Simulation summary

Q: What does r2SCAN give for In$_2$S$_2$Te in No. 109?
A: The bulk modulus B is 19 GPa.

Q: What does r2SCAN give for In$_3$BSbAs$_3$ in No. 160?
A: The formation energy from the elements is -0.11 eV/atom.

Task: estimate the r2SCAN result for AuAg$_3$Cs$_6$I$_2$ in No. 107.
Answer: harmonic mean of the directional hole effective masses 0.283 m_e, Γ-point frequency of the computational cell's topmost phonon branch 73.43 cm^-1 and mixing enthalpy with respect to P4/mmm Cs$_3$Au$_2$I and P4/mmm Cs$_3$Ag$_2$I 1.612 meV/atom

Task: estimate the RPA@r2SCAN result for InB4N3P2 in Cm (remark: doubtful: it includes the strain energy of another functional's geometry).
Answer: formation energy from the elements -0.30 eV/atom

Task: estimate the r2SCAN result for GaY$_6$Mg$_2$Si$_3$ in No. 107.
Answer: V/N 23.7 A^3/atom

Q: What does r2SCAN give for Sc3RhZn2 in P4/mmm?
A: The V/N is 17.8 A^3/atom.

Task: estimate the PBEsol result for Ni$_2$AgTa in No. 139 (remark: without LO-TO splitting).
Answer: ω$_{max}$(Γ) 235 cm^-1

Q: What does r2SCAN give for In$_2$RhIr in No. 123?
A: The V/N is 16.6 A^3/atom.

Q: What does r2SCAN give for Cd3AsClI2 in Pm, #6?
A: The electron effective mass is 0.18 m_e.

Task: estimate the PBEsol result for PbHgS$_2$ in No. 115 (remark: doubtful: two programs disagree under PBEsol).
Answer: harmonic mean of the directional hole effective masses 0.861 m_e

Task: estimate the SCAN result for Sc$_3$GeO in No. 221.
Answer: calculated energy band gap 0.00 eV

Q: What does PBEsol give for AlB$_2$P$_2$As in No. 44 (biaxially strained by +1% in the (100) plane, cell otherwise fixed)?
A: The E(ε) − E(0) is 2.880 meV/atom and the mean biaxial stress (tension positive) is 3.108 GPa.

Q: What does PBEsol give for barium zincate in No. 152 (-3.6% uniaxial deformation along [0001])?
A: The static dielectric constant is 14.0.

Q: What does PBEsol+DMFT give for AlPt$_4$Ti in No. 65 (+3% biaxial strain parallel to (001))?
A: The maximum dynamically screened moment of a d shell in the paramagnetic state is 0.103 μ_B, the largest instantaneous d-shell magnetic moment is 1.532 μ_B and the m*/m$_{band}$ is 1.044.

Task: estimate the HSE06 result for HgBa$_2$ in No. 139.
Answer: calculated energy band gap 0.00 eV

Task: estimate the r2SCAN result for Ba$_3$GeO$_5$ in No. 215.
Answer: electron effective mass 0.41 m_e

Task: estimate the PET-OMAD-S (machine-learned potential) result for NiHfP in No. 187 (+2.4% biaxial strain parallel to (0001)).
Answer: minimum optical phonon frequency ω$_{min}$ at the Γ point (imaginary modes negative) 127.7 cm^-1

Q: What does PBEsol give for CdZnPt$_2$Sr in No. 119?
A: The in-plane ρλ product is 18.28 10⁻¹⁶ Ω m², the c-axis resistivity–mean free path product is 11.40 10⁻¹⁶ Ω m², the VRH Poisson's ratio is 0.386, the polycrystalline longitudinal sound velocity is 3.427 km s⁻¹, the polycrystalline transverse sound velocity is 1.475 km s⁻¹ and the elastic Debye temperature θ$_D$ is 180.6 K.

Q: What does r2SCAN give for RuSi$_2$Al$_6$ in No. 189 (lattice fixed to that of RuGa$_2$Al$_6$)?
A: The ⟨d$_{NN}$⟩ is 2.591 Å and the mean distance between the silicon site and the 9 closest atoms is 2.712 Å.

Q: What does PBEsol give for ordered Si$_{0.5}$Ge$_{0.375}$Sn$_{0.125}$ in No. 8 (-2% biaxial strain parallel to (001)) (remark: without LO-TO splitting)?
A: The ω$_{max}$(Γ) is 498 cm^-1.

Q: What does HSE06 give for In3PAs2 in I-4m2?
A: The calculated direct gap E$_g$,dir is 0.672 eV.
Experimentally, In3PAs2 (alloy, F-43m) has a band gap of 0.7 eV (0 K, transmission edge and photoluminescence).

Q: What does r2SCAN give for Cd4MgS3Te2 in R3m?
A: The V/N is 28.5 A^3/atom.

Task: estimate the r2SCAN+D3(BJ) result for vacancy-ordered double perovskite cesium hafnium bromide in No. 225 (initially I4/m).
Answer: ΔE relative to Fm-3m -0.01 meV/atom

Task: estimate the HSE06 result for CdZn$_3$SSe$_2$Te in No. 1.
Answer: calculated direct gap E$_g$,dir 2.003 eV

Task: estimate the LAK result for SrTaIr2Al in I-4m2.
Answer: V/N 20.6 A^3/atom

Task: estimate the LDA result for La$_2$AsSe in No. 123.
Answer: V/N 27.3 A^3/atom

Q: What does HSE06 give for NiSc$_2$Mg$_2$ in No. 139 (biaxially strained by +2% in the (001) plane, cell otherwise fixed)?
A: The calculated energy band gap is 0.00 eV.

Q: What does HSE06 give for RbKSeS in P3m1?
A: The crystallographic density D$_x$ is 2.758 g/cc, the ⟨d$_{NN}$⟩ is 2.812 Å, the lattice parameter along the a axis is 5.212 Å, the unit cell dimension c is 6.028 Å and the mean distance between the rubidium site and the 6 closest atoms is 3.548 Å.

Q: What does PET-OMAD-S+D3(BJ) (machine-learned potential) give for Ga4Se3S in Cm?
A: The V/N is 22.2 A^3/atom.

Task: estimate the SevenNet-0 (machine-learned potential) result for InAgAuCu in No. 131.
Answer: formation energy from the elements -0.06 eV/atom

Q: What does PBEsol give for InAgAt$_4$ in No. 82?
A: The elastic Debye temperature θ$_D$ is 79.62 K.

Task: estimate the r2SCAN result for GaAsSiO in No. 129 (lattice fixed to that of CrAsSiO) (remark: doubtful).
Answer: near-Fermi-level density of states (DOS, window half-width ≈ 0.2 eV) 0.452 states/eV per atom